DFT results

HoSF in P4/nmm, tetragonal
functional: DFT-HSE06
remark: 4f levels left out
theoretical band gap: 2.1 eV

B20 MnGe
functional: DFT-r2SCAN
theoretical band gap: 0.0 eV
experiment: band gap = 0 eV (a metal, no gap)

ZnTh(BO3)2 in P-421m
functional: DFT (LDA)
theoretical band gap: 4.0 eV

HfTiOs2P2 in P-62m, hexagonal
functional: DFT-r2SCAN
theoretical band gap: 0.0 eV

Ba3SiO5 in I4/mcm, tetragonal
functional: DFT-HSE06
theoretical band gap: 5.0 eV

Mn2Ni2CuGa in I4mm, tetragonal
functional: DFT-r2SCAN
theoretical band gap: 0.0 eV

CuMnCl4 in I-4m2, tetragonal
functional: r2SCAN+U
theoretical band gap: 0.0 eV

anti-Ruddlesden-Popper Ca4Sb2O in I4/mmm
functional: DFT-HSE06
theoretical band gap: 1.5 eV

BaCaSiO4 in I-4, tetragonal
functional: DFT-HSE06
theoretical band gap: 5.9 eV